Simulation summary

When ThO2 (Fm-3m) is measured, the volume is 14.63 Å³/atom (diffraction). With rVV10, we obtain for ThO2 [Fm-3m] an atomic volume of 15 Å³ per atom. When AgGaO2 (Pna21) is measured, the volume is 13.59 Å³/atom (293 K, diffraction). With AFQMC, we obtain for α-silver gallium oxide (on the r2SCAN structure) (remark: in a supercell of 12 atoms, carried to the infinite crystal by the RPA) an atomic volume of 12 Å³ per atom. Measurements on CuTe (Pmmn) find a volume of 22.45 Å³/atom (diffraction). With revTPSS, we obtain for orthorhombic copper monotelluride an atomic volume of 22 Å³ per atom. Experiment gives ZnCO3 (R-3c) a volume of 9.39 Å³/atom (diffraction). With revTPSS, we obtain for calcite-type zinc carbonate an atomic volume of 9 Å³ per atom.